Simulation summary

r²SCAN+rVV10 predicts that rhombohedral LaGaO3 [R-3c] has a V/N of 11.7 Å³ per atom. As measured, it has a volume of 11.91 Å³/atom (diffraction).